Calculated properties

Formula  Space group  Case  Method  Result  experiment
EuO  P6$_{3}$/mmc  -  r2SCAN+rVV10  theoretical density 8.66 g/cm³; E$_{compound}$ − E$_{competing}$ phases 197 meV per atom; cohesive energy (E$_{coh}$) 5.54 eV atom⁻¹; density of states at the Fermi energy 0.35 per eV per atom  EuO (Fm-3m): density 8.16 g/cm³
Hg$_{2}$O  C222$_{1}$  -  r2SCAN+rVV10  volume 19.1 Å³/atom  -
Lu$_{2}$O$_{3}$  R$\bar{3}$c  -  r2SCAN  calculated smallest direct band-gap energy E$_{g}$,dir 4.60 eV  Lu2O3 (Ia-3): band gap 5.5 eV (optical edge)
Mn$_{2}$VAl  Fm$\bar{3}$m  double counting: fixed, kelvin: 600  PBEsol+DMFT at 600 K with a fixed double counting, paramagnetic  paramagnetic DMFT band gap 0.0 eV; ratio of the DMFT effective mass to the band mass 2.9; Sommerfeld coefficient γ per formula unit from DMFT 37.5 mJ/(mol K²); maximum single-axis long-lived local moment of the paramagnetic phase from DMFT 1.5 μ_B; maximum root-mean-square z component of the instantaneous local moment in DMFT 2.48 μ_B  -